Calculated properties

monoclinic Mg2Y2NaAsS4 (space group C2/m, No. 12), (31-2)-oriented surface | r²SCAN | surface energy σ: 0.5 J/m^2
trigonal platinum monoboride (PtB) (space group P-3m1, No. 164), (11-20)-oriented surface | r²SCAN | surface energy σ: 1.9 J/m^2
tetragonal Ag8Ba (space group I4/m, No. 87) | r²SCAN | magnetization M: 0.0 Bohr magnetons per atom
rhombohedral SnHgF6 (space group R-3, No. 148) | r²SCAN | magnetization M: 0.0 Bohr magnetons per atom
B-vanadium(V) oxide, temperature: 900, bands: hse06, carriers: electrons, doping: 19 | strained cells' stresses (r2SCAN+rVV10) | longitudinal modulus used as AMSET input: 237 GPa
tetragonal zirconium silicon selenide (ZrSiSe) (space group P4/nmm, No. 129) | r2SCAN+rVV10 | shear modulus: 73 GPa | Young's modulus: 179 GPa
triclinic NaN3H (space group P1, No. 1) | HSEsol | calculated band-gap energy: 4.5 eV
monoclinic MgCu2S3 (space group Cc, No. 9) | r2SCAN, for the best-conducting or the mean polarisation | energy of the lowest-lying plasmon mode for the most conducting or the mean polarization: 2.32 eV
rhombohedral Sr2CsAs (space group R-3m, No. 166), (0001)-oriented surface, same orientation, cut at a different position | r2SCAN+rVV10 | surface energy σ: 0.2 J/m^2
Cs2AlTiO3N (space group R3) | r²SCAN | calculated band-gap energy: 4.0 eV
monoclinic OsAc3 (space group C2/m, No. 12) | linear response in r2SCAN | electron-phonon coupling constant λ (r2SCAN): 0.54
HfTi3O8 (space group P-1) | r²SCAN | magnetization M: 0.0 Bohr magnetons per atom
orthorhombic CrVO4 (space group Cmcm) | r²SCAN | calculated band-gap energy: 2.0 eV [lab value: band gap = 2.62 eV (orthorhombic CrVO4-type (phase III), powder, 300 K, optical absorption)]
HfO2 (space group P42/nmc) | G0W0 from r2SCAN, with spin-orbit coupling where it matters, at 300 K | hole DOS effective mass (G0W0): 6.11 m_e
Ti6ON (space group P-31c) | r²SCAN | width of the spectral range with hyperbolic behavior: 0.00 eV | chroma: 2 | color coordinate L*: 77 | CIE a*: 2 | b* (yellowness/blueness): 1 | minimum plasma frequency over polarization directions: 1.57 eV
spinel cadmium thioaluminate | r2SCAN with the gap of HSE06, with independent particles | film extinction coefficient at 532 nm: 0.00 | film refractive index at 532 nm: 2.50
monoclinic VNb2C2 (space group C2/m, No. 12) | r²SCAN | volume per atom: 12 Å3/atom
orthorhombic vanadium disilicide (VSi2) (space group Fddd, No. 70), spin-orbit: if heavy | r²SCAN | logarithmic average phonon frequency ω_log in r2SCAN, including any spin-orbit correction: 33.7 meV | λep⟨(ħω)²⟩ in r²SCAN, including any correction for spin–orbit coupling: 366 meV²
GaSn9 (space group I-4), (301) surface | r²SCAN | surface energy σ: 0.7 J/m^2
rhombohedral Bi2SF4 (space group R3m, No. 160) | r2SCAN+rVV10 | formation energy: -2.1 eV atom⁻¹
cubic Sn2Ag3Si3P6 (space group I-43m, No. 217) | Meep, on r2SCAN with the gap of HSE06 | wire-grid polarizer extinction ratio at 365 nm: 64.2 dB | wire-grid polarizer transmittance at 365 nm: 58 %
β-NaFeO2-type zinc germanium nitride, temperature: 300 | r²SCAN | lattice contribution to the c-axis thermal conductivity at 300 K from Boltzmann transport theory at the r2SCAN level: 66.72 W m⁻¹ K⁻¹
rhombohedral Sc3ON (space group R-3, No. 148), (02-21)-oriented surface | r²SCAN | work function: 3.1 eV
Al4Ge3O12 (space group C2/m) | HSE | calculated band-gap energy: 4.8 eV
indium vanadate-III | r2SCAN+U | ρ: 4.69 g/cm^3 | signed distance to the hull of all other phases (positive above): -44 meV atom⁻¹ [lab value: InVO4 (phase not stated): density = 4.61 g/cm³ (crystalline phase)]
rhombohedral BaMn2As2O8 (space group R-3, No. 148) | r2SCAN+U | formation energy: -2.1 eV atom⁻¹
corundum-type cobaltic oxide | r2SCAN+U | volume per atom: 8 Å3/atom
Ti5V4Fe15Si8 (space group F-43m), double counting: fixed, bands: r2scan, kelvin: 600 | r2SCAN+DMFT at 600 K with a fixed double counting, paramagnetic, with an assumed rate for phonons | DMFT resistivity at 600 K: 333 micro-ohm cm | thermoelectric power calculated within DMFT at 600 K: -66 uV/K
Cd17Ge2Te17 (space group Pmm2) | r2SCAN+rVV10 | volume per atom: 34 Å3/atom
Ti2NbC2 (space group C2/c) | r²SCAN | bulk modulus K: 194 GPa
monoclinic Mn3WB4 (space group Pm, No. 6) | phonons alone in PBEsol, with the spins held in order, at 300 K | ρph(300 K): 31.73 micro-ohm cm | electron mean free path due to electron-phonon scattering at 300 K: 4.1 nm
monoclinic Zn5(NO3)2(OH)8·2H2O (space group C2/m, No. 12) | r2SCAN+rVV10 | ρ: 3.16 g/cm^3 | signed distance to the hull of all other phases (positive above): -7 meV atom⁻¹ | cohesive energy of the solid: 3.74 eV atom⁻¹ [lab value: density = 3.02 g/cm³ (single crystal, measured directly)]